Calculated properties

intermetallic Sc4RhCu2Al [R-3m] | DFT-r2SCAN | density: 5.149 g/cm3 | mean nearest-neighbour distance: 2.762 Å | length of lattice vector a: 4.629 Å | c: 22.77 Å | ⟨d⟩ from the Al site to its 14 NNs: 3.017 Å
C5H11NO2 [P21/c] | DD-PBE0 | computed Eg^dir: 9.869 eV
AgAuS [Ima2] | r2SCAN+D3(BJ) | strong optical absorption onset E_onset at 10 μm⁻¹: 1.665 eV | reflectivity at 589 nm: 31.44 % | n at 589 nm: 3.346 | k (589 nm): 0.795 | n at 193 nm: 1.653 | k (193 nm): 1.573
In4AlP4Sb [Imm2], at 2 GPa | HSEsol (remark: doubtful) | k (589 nm): 0.243
Pm2O3 [P-3m1] | DFT-r2SCAN | atomic volume: 15.0 Å³ per atom
Ir5GaAl4 [P4/mmm], on the lattice of Co5GaAl4 | DFT-r2SCAN | density of states within about 0.2 eV of the Fermi energy: 0.178 states/eV per atom | polycrystalline shear modulus in the Voigt-Reuss-Hill approximation: 220.9 GPa | VRH-averaged elastic modulus E: 581.4 GPa | elastic stiffness constant C11: 766.2 GPa | elastic stiffness constant C12: 405.3 GPa | elastic stiffness constant C13: 406.5 GPa
RuMo4Ni [P3m1], at 7.5 GPa | DFT-r2SCAN | length of lattice vector a: 2.700 Å | c: 13.58 Å | density: 10.53 g/cm3 | mean nearest-neighbour distance: 2.659 Å | smallest first-neighbour distance of molybdenum: 2.610 Å | largest Mo–ligand distance in the first coordination shell: 2.909 Å
TiAlB4 [P6/mmm], -3% biaxial strain in the (11-20) plane | CHGNet 0.3.0 (machine-learned potential) | atomic volume: 8.2 Å³ per atom
magnesium vanadium sulfide MgV2S4 [Pnnm], on the lattice of MgNb2S4 | optB88-vdW | computed electronic band gap: 0.20 eV
indium monosulfide [Pnnm], -1.5% uniaxial strain along [100] | DFT-HSE06 | largest In–ligand distance in the first coordination shell: 2.801 Å | average strain perpendicular to the loading direction: 0.239 %
InGa6As3Sb4 [R3m], -3% biaxial strain in the (0001) plane | SevenNet-l3i5+D3(BJ) (machine-learned potential) | energy relative to the unstrained structure: 14.60 meV per atom | half-trace of the in-plane stress tensor (compression negative): -3.046 GPa
CuBS2 [I-42d], +1.12% shear strain between [110] and [001] | v2-sregTM | computed Eg^dir: 1.756 eV; vs lab value: CuBS2 (I-42d): optical gap = 3.61 eV (at an unstated temperature, by diffuse reflectance, on a powder)